Computed values

Task: estimate the PBEsol result for the (010) face of orthorhombic ordered Hf₀.₅Ti₀.₅Si₂ in Amm2 (5.4 Å thick layer).
Answer: surface energy per unit area 2.27 J/m^2

Task: estimate the PBE result for the (112̄0) face of rhombohedral ordered Mg₂Si₀.₅Ge₀.₅ in R3̄m (6.8 Å thick layer).
Answer: work function φ 4.10 eV

Q: What does PBE give for the (100) face of tetragonal LaCu₂Sn₂ in P4/nmm (4.5 Å thick layer) (remark: doubtful)?
A: The average DOS within approximately ±0.2 eV of the Fermi level is 0.358 states/eV per atom.

Q: What does r2SCAN+rVV10 give for a neutral O vacancy (next to 1 Nb) in Ba2FeNbO6 in Amm2 (30-atom cell) (remark: not the ground state)?
A: The average DOS within approximately ±0.4 eV of the Fermi level is 0.182 states/eV per atom, the spin polarisation near the Fermi level is -55.53 %, the net spin magnetisation per cell is 11.91 Bohr magnetons and the largest atomic spin magnetic moment is 3.587 Bohr magnetons.

Task: estimate the PBE+D3(BJ) result for rhombohedral Al₂S₃ in R3̄c.
Answer: calculated widest band gap in the vicinity of the Fermi level 2.464 eV and calculated energy gap between occupied and unoccupied states 2.464 eV
Experimentally, Al2S3 (wurtzite) has a band gap of 4.1 eV (298 K).

Task: estimate the PBE result for the (101̄0) face of hexagonal CdTe (8.1 Å thick layer).
Answer: calculated energy gap 1.37 eV
As measured, CdTe (P63mc) has a band gap of 1.47 eV (film, UV-Vis absorption).

Q: What does rev-vdW-DF2 give for P substituting for Se (site 4 of 4) in Hf2ZrSe4Te2 in P3m1 (1 in 16)?
A: The average DOS within approximately ±0.4 eV of the Fermi level is 0.237 states/eV per atom.

Task: estimate the r2SCAN result for a neutral Ta interstitial in tetragonal TaSTe in I4̄m2 (24-atom simulation cell).
Answer: maximum host-atom displacement Δr_max 0.268 Å

Q: What does r2SCAN+rVV10 give for a sheet of monoclinic WSTe in Pm (2-layer stack) (remark: doubtful)?
A: The work function φ is 4.09 eV.

Q: What does PBEsol give for neutral H at an interstitial site in cubic Li₂CuSb in F4̄3m (32-atom simulation cell)?
A: The maximum host-atom displacement Δr_max is 0.434 Å.

Q: What does r2SCAN give for orthorhombic ordered Ta₀.₅Nb₀.₅HfSi₂ in Pmmm?
A: The average DOS within approximately ±0.4 eV of the Fermi level is 0.459 states/eV per atom.

Q: What does LDA give for the (001) surface of B20 NiSi in P213 (6.7 Å film)?
A: The work function φ is 4.75 eV.
As measured, NiSi (Pnma) has a work function of 4.82 eV.

Q: What does r2SCAN give for a Ga atom occupying a Hg lattice site in trigonal MgCdHgS₃ in P3m1 (substitution level 1/4)?
A: The calculated widest band gap in the vicinity of the Fermi level is 1.243 eV and the calculated energy gap between occupied and unoccupied states is 0.000 eV.

Q: What does LDA give for a neutral Nb vacancy defect in ferroelectric LiNbO₃ in R3c (40-atom supercell, elemental reference states) (remark: doubtful: it includes the strain energy of another functional's geometry)?
A: The formation energy is 18.02 eV.

Q: What does WC give for monoclinic ordered Mg₀.₇₅Zn₀.₂₅O in Pm?
A: The calculated widest band gap in the vicinity of the Fermi level is 2.497 eV and the calculated energy gap between occupied and unoccupied states is 2.497 eV.

Task: estimate the PBEsol result for neutral antisite Cd on the Au sublattice in cubic Li₂AuCd in Fm3̄m (32-atom supercell, elemental reference states).
Answer: formation energy 0.78 eV

Task: estimate the PBE result for a neutral Co vacancy defect in cubic Fe₄Co₃Pd in Im3̄m (32-atom simulation cell).
Answer: net spin magnetisation per cell 64.05 Bohr magnetons and largest atomic spin magnetic moment 2.721 Bohr magnetons

Q: What does PET-OMAD-S (machine-learned potential) give for trigonal Cd₂ZnSeTe₂ in P3m1?
A: The volume is 30.1 Å^3/atom.

Task: estimate the PBEsol result for orthorhombic ordered Sn₀.₅Ge₀.₅Se₀.₅Te₀.₅ in Amm2.
Answer: volume 26.4 Å^3/atom

Q: What does PBE give for tetragonal SiS2 in I-42d?
A: The volume is 23.2 Å^3/atom.
Experimentally, it has a volume of 21.34 Å³/atom (diffraction).

Q: What does PBE give for a (0001) film of Ag (ca. 7 Å thick, outermost silver exchanged for nickel)?
A: The average DOS within approximately ±0.2 eV of the Fermi level is 2.117 states/eV per atom, the spin polarisation near the Fermi level is -82.04 % and the largest atomic spin magnetic moment is 0.703 Bohr magnetons.

Q: What does LDA give for the (100) surface of rutile VO2 in P42/mnm (11.5 Å film)?
A: The total magnetic moment per atom is 0.33 μB per atom.

Q: What does PBE+D3(BJ) give for the (001) surface of rock-salt AlAs in Fm-3m (10.5 Å film)?
A: The average DOS within approximately ±0.2 eV of the Fermi level is 0.376 states/eV per atom.

Q: What does MACE-MPA-0 (machine-learned potential) give for neutral antisite Cu on the Ni sublattice in orthorhombic NiCu₃ in Cmmm (32-atom host supercell, Cu-rich regime)?
A: The formation energy is -0.03 eV.